Calculations on Cs3NiO2(CO3) in P-1 with r2SCAN+U yield a volume per atom of 23.2 Å3/atom.
With HSE06, we obtain for K$_{4}$BaO$_{3}$ in I-4m2, #119 a volume per atom of 23.3 Å3/atom.
With r²SCAN, we obtain for RhH$_{2}$ in P6$_{3}$mc, #186 a volume per atom of 6.9 Å3/atom.
Calculations on PtSeS in Pnma with r2SCAN+rVV10 yield a volume per atom of 21.1 Å3/atom.
Calculations on ZrPtSn in P-62m, #189 with r²SCAN yield a volume per atom of 19.9 Å3/atom.
With r²SCAN, we obtain for Li$_{2}$S in P4/nmm, #129 a volume per atom of 14.7 Å3/atom. Experimentally, Li2S (Fm-3m) has a volume of 15.62 Å³/atom (diffraction).
With r²SCAN, we obtain for EuTa$_{2}$O$_{6}$ in Pnma, #62 a volume per atom of 13.0 Å3/atom. When EuTa2O6 (Pnma) is measured, the volume is 13.12 Å³/atom (diffraction).
With r²SCAN, we obtain for KNiPd$_{4}$As$_{3}$ in Cmcm, #63 a volume per atom of 17.9 Å3/atom.
With r²SCAN, we obtain for Tl$_{2}$PdF$_{4}$ in P4/mmm, #123 a volume per atom of 20.6 Å3/atom.
Calculations on MnTcCl$_{6}$ in R3, #146 with r2SCAN+rVV10 yield a volume per atom of 23.7 Å3/atom.
With r2SCAN+U, we obtain for Co1 Mg2 O6 W1 in R3 a volume per atom of 10.6 Å3/atom.
Calculations on MnV$_{2}$F$_{6}$ in P4$_{2}$/mnm, #136 with PBE yield a volume per atom of 13.0 Å3/atom.